Computed values

Crystal; Symmetry; System; measured; Theory; Remark; Atomic volume [A^3/atom]
SiGe3; Cm; -; -; MACE-MPA-0 (machine-learned potential); -; 22.5
CdIn2HfO6; P-6m2; -; -; PBEsol; -; 13.7
Na3SbAs2Cl2; Fmm2; at p = 3 GPa; -; PBEsol; -; 21.5
WTaCN; P3m1; -; -; PBE; -; 13.0
In2AlP3; Imm2; -; -; PBE; -; 24.5
ScAlO3; R32; -0.75% biaxial strain in the (11-20) plane; unstrained ScAlO3 (Pnma): volume 9.30 Å³/atom (293 K, diffraction); MACE-MPA-0+D3(BJ) (machine-learned potential); -; 10.0
tetragonal Zn3P2; -; biaxially strained by +2% in the (001) plane; unstrained Zn3P2 (P42/nmc): volume 18.59 Å³/atom (diffraction); PET-OMat-S+D3(BJ) (machine-learned potential); -; 18.3
MgGeO3; Cm; -; MgGeO3 (C2/c): volume 10.88 Å³/atom (293 K, diffraction); LAK; -; 11.0
TiZrPb2O6; I4mm; biaxially strained by +1% in the (001) plane; -; PET-OMAD-S (machine-learned potential); -; 13.4
AlSc3N4; P2/c; -; -; MACE-MPA-0 (machine-learned potential); -; 10.8
Na6PBi; P-6m2; biaxially strained by +2.25% in the (0001) plane; -; RPBE; -; 30.3
AlGaPSb; R3m; biaxially strained by +3% in the (10-10) plane; -; PBE; -; 26.3
MoTiCN; P3m1; under uniaxial strain of +1% in the [1-100] direction; -; CHGNet 0.3.0 (machine-learned potential); -; 10.3
WLa2S6; R-3; -; -; PBE; -; 22.4
Co4NbTa; F-43m; AFM stacking of FM (001) layers; -; PBEsol; -; 12.2
Ti4CN3; C2/m; biaxially strained by -2% in the (010) plane; -; MACE-MPA-0 (machine-learned potential); -; 9.4
Zn3MgO4; Amm2; under uniaxial strain of -2.4% in the [010] direction; -; rigid-ion Morse (force field); -; 11.7
Al2ZnO4 spinel; Fd-3m; biaxially strained by -2.4% in the (001) plane; unstrained Al2ZnO4 (Fd-3m): volume 9.44 Å³/atom (diffraction); rigid-ion Morse (force field); -; 9.2
SrSiP; R3; -; -; PET-OMAD-S (machine-learned potential); -; 22.6
SiGe5; I-4m2; -; -; Tersoff (force field); -; 22.2
Al2ScYN4; P2/m; -; -; PBE; -; 10.9
WTaS4; P-6m2; biaxially strained by +1% in the (0001) plane; -; rev-vdW-DF2; -; 19.1
MoWS3Se; P3m1; under uniaxial strain of -1.5% in the [0001] direction; -; GFN1-xTB (tight binding); doubtful: it relaxed to a cell whose proportions differ from the given one's by over 8%; 17.5
MgTe; Fm-3m; at 3 GPa; MgTe (P63mc) at ambient pressure: volume 32.42 Å³/atom (diffraction); MACE-MPA-0 (machine-learned potential); -; 25.2